1. double perovskite lanthanum magnesium titanate: r²SCAN bulk modulus B0 158 GPa
2. ullmannite-type IrSbSe: DD-r2SCANH with spin-orbit coupling smallest vertical gap relative to the band gap Eg, both from DD-r2SCANH 0.17 eV
3. ZnInON [Pca2_1, #29]: AMSET without the carriers' screening of phonons (r2SCAN's bands fitted to HSE06's, with spin-orbit coupling) AMSET-calculated hole mobility μh at room temperature 17 cm² V⁻¹ s⁻¹, maximum p-type power factor at room temperature from AMSET 8.4 μW/(cm K²), Seebeck coefficient calculated with AMSET at room temperature and a hole concentration of 10¹⁹ cm⁻³ 436 uV/K, peak p-type ZT at room temperature with an assumed lattice thermal conductivity 0.23, μh (AMSET, 300 K, second-best axis) 21 cm² V⁻¹ s⁻¹, polar optical phonon scattering rate of holes in the pure crystal at room temperature 34.0 per ps
4. SrSn4 [Cmcm, #63]: the Boltzmann equation for a metal (r2SCAN, scaled by Ziman's formula, with PBEsol's spin-orbit correction) electrical resistivity due to phonon scattering at 77 K in the Ziman approximation, using r2SCAN with any correction for spin-orbit interaction 11.93 micro-ohm cm
5. Heusler Fe2TiSn, (110)-oriented surface: r²SCAN electron work function 4.46 eV
6. lanthanum oxide iodide (LaOI) [P4/nmm, #129]: rev-vdW-DF2 magnetic moment 0.00 μ_B/atom
7. ordered Sn0.5Si0.5O2 [P3_121, #152]: r²SCAN magnetic moment 0.00 μ_B/atom
8. Ca2La [Cmcm, #63]: r²SCAN magnetic moment 0.30 μ_B/atom
9. LiCaBi [Pnma, #62]: r²SCAN formation energy from the elements -0.97 eV per atom
10. Ti6SiN4 [Cmcm]: r2SCAN+DMFT at 600 K with no U on the anions DMFT optical conductivity integrated up to 0.5 eV, normalized to the band-structure value 98 %, visible light transmittance of a 10 nm metal film (DMFT) 29 %, solar absorptance αs of a planar surface (DMFT) 40.1 %, absorption coefficient at a wavelength of 5000 nm from dynamical mean-field theory 32.2 per μm, 5000 nm optical reflectivity within DMFT 88 %, paramagnetic gap from the DMFT optics calculation 0.0 eV
11. Zr3SiO8 [I-42m, #121]: PBE0 electronic contribution to the dielectric constant 4.33, lowest zone-center optical phonon frequency 128 cm⁻¹, highest zone-centre vibrational frequency including the LO shift 939 cm⁻¹
12. Hf2Zr2O [P4/mmm, #123]: r²SCAN modulus of rigidity (G) 78 GPa, Young's modulus 196 GPa
13. InSb(P2O7)2 [Pna2_1, #33], (001)-oriented surface: r²SCAN (remark: may be polar) surface energy σ 1.05 J/m²
14. La3AlO [Pm-3m, #221]: r²SCAN formation energy from the elements -1.46 eV per atom
15. In2Te [P-3m1, #164]: r2SCAN+rVV10 modulus of rigidity (G) 18 GPa, Young's modulus 44 GPa
16. La3BiS6 [R-3, #148]: r²SCAN average volume per atom 29.8 Å³/atom
17. Bi3Te4 [R-3m, #166]: the Boltzmann equation for a metal (on r2SCAN's electron-phonon coupling, with PBEsol's spin-orbit correction) electron mean free path λ at room temperature (r2SCAN, with any SOC correction) 1.7 nm, r2SCAN electron-phonon resistivity at room temperature, SOC-corrected where applicable 198.99 micro-ohm cm, electrical resistivity of a square nanowire 8 nm wide at room temperature (r2SCAN, with any SOC correction) 183.6 micro-ohm cm, electron Drude lifetime τD at room temperature from r2SCAN, with spin–orbit correction if any 3.2 fs, resistivity anisotropy ρ_max/ρ_min 2.03, lowest principal resistivity ρ_min at room temperature (phonon scattering only) 165.26 micro-ohm cm
18. TiVC2 [R-3m, #166]: r²SCAN modulus of rigidity (G) 217 GPa, Young's modulus 522 GPa
19. Al2Se5 [C2/m, #12], (20-1)-oriented surface: r2SCAN+rVV10 surface energy σ 0.14 J/m²
20. Sr5Mo2N7 [P-1, #2], (111)-oriented surface: r2SCAN+rVV10 surface energy σ 0.92 J/m²
21. CaLaMg [P4/nmm]: r2SCAN+rVV10 bulk modulus B0 25 GPa
22. AgZn2GaS4 [I-42m, #121]: HSEsol (remark: without LO-TO splitting) highest Γ-point phonon frequency 373 cm⁻¹
23. cubic K2Sn2O3: r2SCAN's bands fitted to HSE06's (with spin-orbit coupling) E_CBM − E_VBM of the bands used (HSE06+SOC) 1.64 eV
24. strontium selenate (SrSeO4) [Pbcn, #60], (001)-oriented surface: r²SCAN surface energy σ 0.07 J/m²
25. Hf2ZnSb3 [P-4m2]: r²SCAN modulus of rigidity (G) 55 GPa, Young's modulus 138 GPa
26. Mn7InN2 [P4/mmm, #123]: r²SCAN magnetic moment 0.26 μ_B/atom
27. CdSiAsP [I2_12_12_1, #24]: a fit to the RPA's screening (on r2SCAN's bands) range-separation parameter of the model dielectric function 1.22 Å⁻¹
28. PSe2 [P2_1, #4]: AMSET without the carriers' screening of phonons (r2SCAN's bands fitted to HSE06's, with spin-orbit coupling) POP share of the total hole scattering rate at 600 K (pure crystal) 91 %, AMSET p-type PF_best/PF_worst at 600 K and the optimal doping for the best axis 4.4, maximum p-type power factor along the best axis at 600 K from AMSET 11.8 μW/(cm K²), σ (p = 10¹⁹ cm⁻³, 600 K, AMSET) 9 S/cm, AMSET carrier mobility at a p-type doping level of 10¹⁹ cm⁻³ and T = 600 K 5 cm² V⁻¹ s⁻¹
29. wolframite-type magnesium wolframate: HSE06 calculated minimum vertical gap between the valence and conduction bands 4.94 eV, bandgap calculated with spin–orbit coupling (SOC) 4.86 eV; vs measured: band gap = 4.06 eV (wolframite, monoclinic), band gap = 4.95 eV (77 K, excitation threshold of thermally stimulated luminescence)
30. BaSc2(SeO3)4 [P-1]: r2SCANh calculated energy band gap 5.42 eV
31. MgAl10O16 [Cm, #8], (20-1)-oriented surface: r²SCAN surface energy σ 1.54 J/m²
32. Cs2CaSe2 [Ibam, #72]: HSE06 calculated energy band gap 3.19 eV